When Ba3Ti2SnO9 (Cmmm) is calculated with PBE, the volume per atom is 13.6 A^3/atom.
We ran PBE on Sn3Zn3As4 (P-42m) (remark: doubtful: it relaxed to a cell whose proportions differ from the given one's by over 8%) and found that its volume per atom is 26.6 A^3/atom.
We ran PBEsol on AgLi3H8N4 (I-4, #82) and found that its volume per atom is 8.2 A^3/atom.
We ran PBE on TaNb2C3 (Immm) and found that its volume per atom is 11.2 A^3/atom.
In experiments on Au2Pb (Fd-3m), the volume is 20.75 Å³/atom (diffraction). We ran PET-OMAD-S (machine-learned potential) on C15 Au2Pb and found that its volume per atom is 20.9 A^3/atom.
We ran PBE on ordered Sc0.5In0.5N (R-3m, #166) and found that its volume per atom is 12.3 A^3/atom.
In experiments on Sr2Pd2In (C2/c), the volume is 25.54 Å³/atom (diffraction). We ran PBEsol on Sr2Pd2In (C2/c, #15) and found that its volume per atom is 24.9 A^3/atom.
We ran PBE on Sn2GeTe3 (P-3m1, #164) ([1-100] axis strained uniaxially by +2.4%) and found that its volume per atom is 31.8 A^3/atom.
When Cd5ZnSe6 (R3, #146) is calculated with Stillinger-Weber (force field), the volume per atom is 26.8 A^3/atom.
When LiSbS2 (P4/mmm, #123) is calculated with WC, the volume per atom is 19.5 A^3/atom.
When WAg (Cmmm, #65) (under 5 GPa pressure) is calculated with rVV10, the volume per atom is 16.7 A^3/atom.
We ran PBE on YTaFe4 (P-6m2, #187) (FM) and found that its volume per atom is 14.5 A^3/atom.
When Nd2Co5Zn2 (R-3m) is calculated with PBE, the volume per atom is 15.7 A^3/atom.
Measurements on LiTaO3 (R3c) find a volume of 10.57 Å³/atom (293 K, diffraction). When LiTaO3 (Pnma, #62) is calculated with PBE, the volume per atom is 10.7 A^3/atom.
In experiments on unstrained PbGa2O4 (P1), the volume is 15.07 Å³/atom (diffraction). When PbGa2O4 (Cc, #9) ((001) biaxial strain, ε = -0.75%) is calculated with PBE, the volume per atom is 15.7 A^3/atom.
We ran PBE+D3(BJ) on Hg4Se3S (P-43m) (+1.2% biaxial strain in the (001) plane) and found that its volume per atom is 29.0 A^3/atom.